First-principles data

crystal; space group; system; functional; remark; result; measured
KNa2MgH5; Immm; -; TASK; -; directionally averaged hole effective mass (harmonic mean) 1.268 m_e; -
BaZnCu; P-6m2; -; GGA-PBEsol; -; calculated band gap 0.00 eV; -
KSnFI2; P21/m; +3% biaxial strain in the (001) plane; HSE06+D3(BJ); without LO-TO splitting; highest-frequency Γ mode without LO–TO splitting 412 cm-1; -
ordered Mg₀.₅Cd₀.₅O; R3m; biaxial ε∥ = +3.6%, (0001) plane; GGA-PBEsol; -; "energy difference ΔE with respect to the unstrained lattice 17.26 meV per atom; mean in-plane stress (negative in compression) 5.484 GPa"; -
Fe; Fm-3m; 2.5 GPa; vdW-DF2; doubtful; mean atomic volume 10.8 Å^3/atom; Fe (Fm-3m) at ambient pressure: volume = 11.58 Å³/atom (diffraction)
AgCd2AlO4; I-42m; -; LDA; -; calculated band gap 0.00 eV; -
Au₃Ni; P6₃/mmc; -; r²SCAN; -; "phonon contribution to the basal-plane electrical resistivity at 300 K 5.478 micro-ohm cm; 300 K lattice-scattering resistivity along c 6.276 micro-ohm cm; λe-ph 0.153; electronic mean free path at T = 300 K 18.39 nm"; -
Mn₂CdGe; I4mm; -; PET-OMat-S (machine-learned potential); -; "Voigt–Reuss–Hill shear modulus 34.10 GPa; Young's modulus (Voigt–Reuss–Hill average) 79.19 GPa; c11 105.2 GPa; c12 -6.98 GPa; c13 15.07 GPa; c33 94.21 GPa"; -
FrCsBr₂Cl₂; P-1; -; PET-MAD-S 1.6 (machine-learned potential); -; compression modulus 13 GPa; -
Zn₂Ge₂P₃Bi; C2; -; LDA; -; me* 0.05 m_e; -
La₂O₂Te; I4/mmm; +2.25% [110] uniaxial strain; LAK; -; calculated band gap 2.41 eV; -
Mg4ZrAg; P4/mmm; -; PET-MAD-S 1.6 (machine-learned potential); -; "Voigt–Reuss–Hill shear modulus 24.84 GPa; Young's modulus (Voigt–Reuss–Hill average) 64.17 GPa; c11 81.22 GPa; c12 42.52 GPa; c13 47.89 GPa; c33 48.59 GPa"; -
Si₂GeSSe₅; P3m1; -; r²SCAN-L; -; calculated band gap 0.31 eV; -
KBr₂; C2/m; (100) biaxial strain, ε∥ = +4.5%, ε⊥ = 0; HSE; -; "calculated minimum direct band gap 3.341 eV; energy difference ΔE with respect to the unstrained lattice 11.64 meV per atom; mean in-plane stress (negative in compression) 0.904 GPa"; -
Co₂PtNi₂; C2/m; -; GGA-PBEsol; -; magnetic moment 1.02 μB per atom; -
LaScNi₂Sn₂; P-3m1; [11-20], [0001] shear strain component = +0.75%; MACE-MPA-0 (machine-learned potential); without LO-TO splitting; highest-frequency Γ mode without LO–TO splitting 218 cm-1; -
MgSrF₂; R-3m; -; r²SCAN+rVV10; -; "D(E) averaged from about 0.2 eV below to about 0.2 eV above EF 0.273 states/eV per atom; mean Fermi velocity ⟨vF⟩ 5.516 10⁵ m/s"; -
Ti₂Se; P6₃/mmc; -; HSE; -; mean atomic volume 17.2 Å^3/atom; Ti2Se (Pnnm): volume = 16.46 Å³/atom (diffraction)
RbBaSb; F-43m; -; PET-OMAD-S (machine-learned potential); -; E_f -0.70 eV per atom; -
GaSbOS₂; P4/nmm; -; r²SCAN+D3(BJ); -; "theoretical density 4.910 g/cm³; average nearest-neighbor distance ⟨dNN⟩ 2.296 Å; lattice constant a 3.672 Å; c 13.62 Å; average nearest-neighbor distance at the 4-coordinate Ga site 2.033 Å"; -
Mn₂Ge; P6₃/mmc; [0001], [11-20] shear strain component = +1.5%; r²SCAN; -; magnetic moment 2.14 μB per atom; -
wurtzite ZnSe; P6₃mc; (10-10) biaxial strain, ε∥ = -4.5%, ε⊥ = 0; r²SCAN+D4; -; static relative permittivity 8.3; unstrained ZnSe (F-43m): static permittivity = 9.1 (unclamped)
WRu₂Ir; Cmcm; -; GGA-PBEsol; -; intrinsic resistivity at 300 K 14.5 micro-ohm cm; -
Ni4AgIn; Cmmm; -; HSE; -; lowest ω_opt(Γ) (< 0 if imaginary) 73.99 cm-1; -